Calculated properties

SrAu₂BiF₈ in P1̄
functional: DFT (r2SCAN)
formation energy: -2.18 eV per atom

HfIrSn in F-43m
functional: mBEEF
formation energy: -0.83 eV per atom

TiCo₆Ge₅ in Cmmm
functional: DFT (PBEsol)
formation energy: -0.25 eV per atom

Mg3La3Pt2Pd in P-62m
functional: MS1
formation energy: -0.85 eV per atom

Zn₅SnSe₄Te₂ in Pmm2
functional: DFT-LDA
remark: doubtful: it includes the strain energy of another functional's geometry
formation energy: -0.07 eV per atom

CuSiP₂ in I4̄2d
functional: DFT (r2SCAN)
formation energy: -0.17 eV per atom

RbRuO₃ in R3̄m
functional: LAK
remark: doubtful: it includes the strain energy of another functional's geometry
formation energy: -1.45 eV per atom

Sc₃AlO in Pm3̄m
functional: DFT (r2SCAN)
formation energy: -1.59 eV per atom

Ag₇AuCd₂Sb in Cm
functional: DFT (r2SCAN)
formation energy: -0.03 eV per atom

ScRh in P4/mmm
functional: DFT (PBEsol)
formation energy: -1.00 eV per atom
experiment: ScRh (Pm-3m): formation enthalpy = -189 kJ/mol

Ba₂CaB₆O₁₂ in R3̄
functional: DFT (r2SCAN)
formation energy: -2.95 eV per atom

Nb₂Fe₇ in Fmmm
functional: PET-OMat-S (machine-learned potential)
formation energy: -0.07 eV per atom

AlHfTaO6 in P42nm
functional: TM
remark: doubtful: it includes the strain energy of another functional's geometry
formation energy: -3.17 eV per atom

SiGa in I4̄m2
functional: DFT (r2SCAN)
formation energy: 0.36 eV per atom

ZnHgSe₂ in P2₁/m
functional: DFT-LDA
formation energy: -0.33 eV per atom

NaFe₂Sb₂ in I4/mmm
functional: PET-OMat-S (machine-learned potential)
formation energy: -0.01 eV per atom